YMg3Si2 (P6/mmm)
functional: PET-OMat-S (machine-learned potential)
mean atomic volume: 20.6 Å³/atom

ordered Sn0.5Si0.5C (No. 156)
functional: PBE+D3(BJ)
mean atomic volume: 13.3 Å³/atom

AsKZn (No. 186)
functional: AM05
mean atomic volume: 29.2 Å³/atom
lab value: AsKZn (P63/mmc): volume 26.43 Å³/atom (diffraction)

AgCo (No. 187)
functional: MACE-MPA-0 (machine-learned potential)
mean atomic volume: 14.7 Å³/atom

NiSc (No. 221), under biaxial strain of -3% in the (001) plane
functional: MACE-MPA-0 (machine-learned potential)
mean atomic volume: 15.4 Å³/atom
lab value: unstrained NiSc (Pm-3m): volume 15.94 Å³/atom (diffraction)

tetragonal SiS2 (I-42d), +1.6% biaxial strain in the (001) plane
functional: WC
mean atomic volume: 21.9 Å³/atom
lab value: unstrained SiS2 (I-42d): volume 21.34 Å³/atom (diffraction)

Br2Cl4K2Os (No. 44)
functional: DFT-PBE
mean atomic volume: 29.2 Å³/atom

calcite-type indium orthoborate (No. 167), under biaxial strain of -3% in the (10-10) plane
functional: PET-OMAD-S (machine-learned potential)
mean atomic volume: 10.1 Å³/atom
lab value: unstrained InBO3 (R-3c): volume 10.36 Å³/atom (296 K, diffraction)

ordered NbAs0.5P0.5 (No. 7), under biaxial strain of -0.75% in the (001) plane
functional: PET-OMat-S (machine-learned potential)
mean atomic volume: 16.9 Å³/atom

AuGaO2 (No. 99)
functional: DFT (LDA)
mean atomic volume: 12.2 Å³/atom

BrNPb2 (No. 166)
functional: DFT-r2SCAN
mean atomic volume: 23.9 Å³/atom

InP2N3 (Cm)
functional: LAK
mean atomic volume: 14.7 Å³/atom

Cu2SeTe (P-6m2), +1.6% uniaxial strain along [0001]
functional: DFT (LDA)
mean atomic volume: 18.2 Å³/atom

ordered Hf0.25Zr0.75Se2 (No. 47)
functional: SevenNet-l3i5 (machine-learned potential)
mean atomic volume: 23.6 Å³/atom

PbSiS3 (R3c), +2% uniaxial strain along [0001]
functional: DFT-PBEsol
mean atomic volume: 27.0 Å³/atom

Bi2STe2 (No. 166)
functional: PBE+D3(BJ)
mean atomic volume: 30.6 Å³/atom
lab value: volume 32.48 Å³/atom (diffraction)

dimolybdenum nitride (Mo2N) (No. 141), under biaxial strain of -0.5% in the (001) plane
functional: DFT-PBEsol
mean atomic volume: 11.7 Å³/atom
lab value: unstrained Mo2N (I41/amd): volume 11.76 Å³/atom (diffraction)

CaO6Sc2Zr (No. 121), 5 GPa
functional: rigid-ion Morse (force field)
mean atomic volume: 12.1 Å³/atom

bixbyite indium sesquioxide
functional: DFT-PBEsol
mean atomic volume: 13.1 Å³/atom
lab value: volume 12.94 Å³/atom (diffraction)

N4NbTaTi2 (No. 25)
functional: SevenNet-0 (machine-learned potential)
mean atomic volume: 10.3 Å³/atom

N5Nb2Ru2Zr (No. 44), 10 GPa
functional: MACE-MPA-0 (machine-learned potential)
mean atomic volume: 10.5 Å³/atom

CdLa2P2Te (No. 187)
functional: PET-OMat-S (machine-learned potential)
mean atomic volume: 34.8 Å³/atom

marcasite-type iron diselenide (No. 58), under biaxial strain of +1% in the (010) plane
functional: DFT-PBE
mean atomic volume: 17.0 Å³/atom
lab value: unstrained FeSe2 (Pnnm): volume 16.58 Å³/atom (diffraction)

B2 TiZn (No. 221), under biaxial strain of +1.6% in the (001) plane
functional: DFT-PBE
mean atomic volume: 15.7 Å³/atom

rock-salt NaCl (Fm-3m)
functional: DFT (LDA)
mean atomic volume: 20.7 Å³/atom
lab value: volume 21.99 Å³/atom (293 K, diffraction)

Al2SnZr (No. 25), -1% axial strain in the [100] direction
functional: DFT-PBE
mean atomic volume: 20.1 Å³/atom

ordered P2Se0.5S2.5 (No. 8), 1 GPa
functional: PBE+D3(BJ)
mean atomic volume: 18.4 Å³/atom

B5Mn3Pt9 (No. 38)
functional: DFT-PBE
mean atomic volume: 12.9 Å³/atom

B3Ga4Sb7 (No. 160)
functional: PET-OMat-S (machine-learned potential)
mean atomic volume: 24.7 Å³/atom

C2N3Nb4Zr (No. 166), 5 GPa
functional: PET-OMat-S (machine-learned potential)
mean atomic volume: 11.3 Å³/atom

scandium aluminate (ScAlO3) (No. 155)
functional: SevenNet-0 (machine-learned potential)
mean atomic volume: 10.3 Å³/atom
lab value: ScAlO3 (Pnma): volume 9.30 Å³/atom (293 K, diffraction)

Ge2Sc2Te5 (No. 164)
functional: PBE+D2
mean atomic volume: 27.8 Å³/atom